We ran PBE0 on NaCl-type calcium telluride (+1.5% (110) biaxial strain) and found that its computed VBM–CBM gap is 3.1 eV. In experiments on unstrained CaTe (Fm-3m), the optical gap is 4.1 eV. When gallium vanadate (space group I-4, no. 82) (under 6 GPa) is calculated with PBEsol, the lowest optical-branch frequency at the BZ center (negative for an imaginary mode) is 148.6 cm-1.